Calculations on a two-dimensional crystal of Mo3WSe2Te6 with MACE-MPA-0 (machine-learned potential) yield a mixing energy relative to isostructural W2SeTe3 and Mo2SeTe3 sheets of 5.122 meV atom⁻¹. With MACE-MPA-0 (machine-learned potential), we obtain for the (110) surface plane of tetragonal RuIr [P4/mmm, no. 123] (9.5-Å-thick slab) a specific surface energy of 2.88 J/m2. Calculations on a neutral silver-site vacancy (V(Ag)) in cubic ScAg2Al [Fm-3m, no. 225] (relative to the pure elements, supercell of 32 atoms) with PET-MAD-S 1.6 (machine-learned potential) yield a formation energy E_f of 0.71 eV. With PBEsol, we obtain for a sheet of BiTaSe4 a work function of 5.44 eV. Calculations on a two-dimensional crystal of orthorhombic WMoSe4 [Pmmn, no. 59] (4L) with PBE+D3(BJ) yield a mean nearest-neighbour (NN) spacing of 2.532 Å, a vertical height h between the lowest and highest atoms of 22.57 Å and an average interlayer distance d of 6.402 Å. Calculations on the (110) surface plane of orthorhombic Zn3SO2 [Cmc21, no. 36] (15.3-Å-thick slab) with rev-vdW-DF2 yield an E_vac − E_CBM of 4.94 eV. Calculations on a neutral titanium-on-silicon antisite defect (Ti(Si)) in orthorhombic TiGeSi2O8 [Immm, no. 71] (relative to the pure elements, supercell of 36 atoms) with r2SCAN yield a formation energy E_f of -1.03 eV. With PBEsol, we obtain for trigonal Mn9Cu3CN2 [P-3m1, no. 164] a ρ of 7.627 g/cm3, a mean nearest-neighbour (NN) spacing of 2.025 Å, a unit-cell parameter a of 5.301 Å, a c-axis length of 6.488 Å, an average distance from N to its 6 nearest neighbors of 1.869 Å and an average distance from C to its 6 nearest neighbors of 1.884 Å. Experimentally, ScAlO3 (Pnma) has a volume of 9.30 Å³/atom (293 K, diffraction). Calculations on rhombohedral ScAlO3 [R3c, no. 161] with PBEsol yield a V/N of 9.8 Å³/atom. With revPBE+D3(BJ), we obtain for the (11-20) surface of Ca2Cl3Br [P-6m2] (9.4 Å film) an E_vac − E_CBM of 1.77 eV. With revPBE+D3(BJ), we obtain for a (11-20) thin film of CsRbI2 (t_film ≈ 11 Å, surface ∥ parent {110}_cubic) a calculated lowest direct band-gap energy E_dir of 3.582 eV. With PET-OMat-S (machine-learned potential), we obtain for orthorhombic K2PdAs2 [Cmcm, no. 63] an incompressibility of 18 GPa.